| compound | symmetry | case | theory | remark | result | measured |
|---|---|---|---|---|---|---|
| Co3Pt2Cu3Al8 | Pmm2 | +2.4% biaxial strain in the (001) plane | PBEsol | - | average DOS within approximately ±0.4 eV of the Fermi level 0.382 states/eV per atom; spin polarisation near the Fermi level -0.58 %; maximum local spin moment 0.527 μB; total energy per atom referenced to zero strain 5.515 meV/atom; average of the two in-plane principal stresses (tension taken as positive) 3.396 GPa | - |
| trigonal CrMoS2Se2 | P3m1 | +2.4% biaxial strain in the (0001) plane, other dimensions held | rev-vdW-DF2 | - | average distance from each atom to its closest neighbor 2.419 Å; smallest first-neighbour distance of molybdenum 2.422 Å; distance from Mo to its farthest first-shell neighbor 2.540 Å | - |
| monoclinic K2As4S7 | C2/c | - | PBEsol | doubtful | hole effective mass mh* harmonically averaged over directions 2.589 m0 | - |
| NaCl-type ytterbium monoselenide | - | - | PBE | 4f levels left out | average DOS within approximately ±0.2 eV of the Fermi level 0.696 states/eV per atom; mean Fermi speed 1.208 10⁵ m/s | - |
| tetragonal CdSnO2 | P4mm | on the lattice of SnZnO2 | LDA | without LO-TO splitting | highest optical phonon frequency at Γ 508 cm⁻¹ | - |
| Ca2SiO4 | P21/c | -4.5% uniaxial strain along [100] | PBEsol | - | electron effective mass m* 0.47 m0 | - |
| MgSn2GeO4 | Cm | - | rev-vdW-DF2 | doubtful | hole effective mass mh* harmonically averaged over directions 2.554 m0 | - |
| orthorhombic SnCs2Br3I3 | Fmm2 | +2.25% biaxial strain in the (001) plane | PBE | - | distance from I to its farthest first-shell neighbor 2.895 Å; out-of-plane strain normal to (001) -2.273 % | - |
| hexagonal In2CuNi3 | P-6m2 | - | r2SCAN | - | formation energy from the elements 0.01 eV per atom | - |
| tetragonal ZnPd2Ti | P4/mmm | - | MACE-MPA-0 (machine-learned potential) | - | V/N 15.1 Å^3/atom | - |
| monoclinic ordered Hf0.5Zr0.25Ti0.25N | Cm | +3% biaxial strain in the (010) plane | PET-OMAD-S (machine-learned potential) | - | V/N 11.4 Å^3/atom | - |
| tetragonal Sn2Ni9Sb | I4/mmm | - | SevenNet-l3i5 (machine-learned potential) | - | modulus of rigidity (Hill average) 48.67 GPa; Hill-averaged Young's modulus 133.5 GPa; c11 223.9 GPa; c12 140.2 GPa; c13 154.8 GPa; c33 205.2 GPa | - |
| cubic SnMn3C | Pm-3m | +2% biaxial strain in the (001) plane | PBE | - | average DOS within approximately ±0.2 eV of the Fermi level 0.859 states/eV per atom; spin polarisation near the Fermi level -30.49 %; maximum local spin moment 1.250 μB; total energy per atom referenced to zero strain 12.59 meV/atom; average of the two in-plane principal stresses (tension taken as positive) 8.097 GPa | unstrained SnMn3C (cubic antiperovskite, Pm-3m): ordered moment 2.4 μB (powder, for Mn, neutron diffraction) |
| rhombohedral V2Te3 | R-3 | -1% biaxial strain in the (0001) plane | PBE | - | average DOS within approximately ±0.2 eV of the Fermi level 1.024 states/eV per atom; spin polarisation near the Fermi level 86.12 %; maximum local spin moment 2.001 μB; total energy per atom referenced to zero strain 1.364 meV/atom; average of the two in-plane principal stresses (tension taken as positive) -0.835 GPa | - |
| trigonal ordered Hg0.25Cd0.75S0.75Se0.25 | P3m1 | - | PET-OMat-S (machine-learned potential) | without LO-TO splitting | highest optical phonon frequency at Γ 272 cm⁻¹ | - |
| tetragonal Pt2ThGe2 | P4/nmm | +2% biaxial strain in the (001) plane | r2SCAN | - | out-of-plane strain normal to (001) -2.323 % | - |